DFT results

tetragonal TiVO₄ in I4̄m2, +1% uniaxial deformation along [001] by GGA-PBE => calculated band gap 0.00 eV
orthorhombic NbTi₃C₄ in Pmmm, ε_biax = +2.4% in the (001) plane by AM05 => calculated band gap 0.00 eV
trigonal Mg₂CdZn₃Se₆ in P3m1, ε_biax = -0.5% in the (112̄0) plane by PBE0@PBE => calculated band gap 2.80 eV
orthorhombic YInAl₂N₄ in Pmmm, under an applied pressure of 7.5 GPa by HSE06@PBE => calculated band gap 2.33 eV
InAlP2 in P3m1, on the lattice of GaAlP2 by PBE0@PBE => calculated band gap 2.67 eV; vs measured: Al0.5In0.5P (alloy, F-43m): smallest direct gap = 2.69 eV (film, 5 K)
monoclinic In₂GaAlO₆ in Cm, ε_biax = +2% in the (001) plane by HSE06+D4 => calculated band gap 2.85 eV
lanarkite-type Pb₂MoO₅ by PBEsol+U => calculated band gap 2.78 eV; vs measured: band gap = 4.25 eV (single crystal, optical absorption edge)
LaNi2Ge2 in I4/mmm, on the lattice of LaNi2P2 by WC => calculated band gap 0.00 eV; vs measured: unstrained LaNi2Ge2 (I4/mmm): band gap = 0 eV (a metal, no gap)